compound	symmetry	system	method	volume [Å³ per atom]	observed
K2Sb2Al2O7	P-3m1, #164	-	PET-OMat-S+D3(BJ) (machine-learned potential)	17.3	volume 17.00 Å³/atom (293 K, diffraction)
AlB2-type magnesium diboride	P6/mmm, #191	-1.5% strain applied along the [11-20] axis	RPBE	9.8	unstrained MgB2 (P6/mmm): volume 9.68 Å³/atom (diffraction)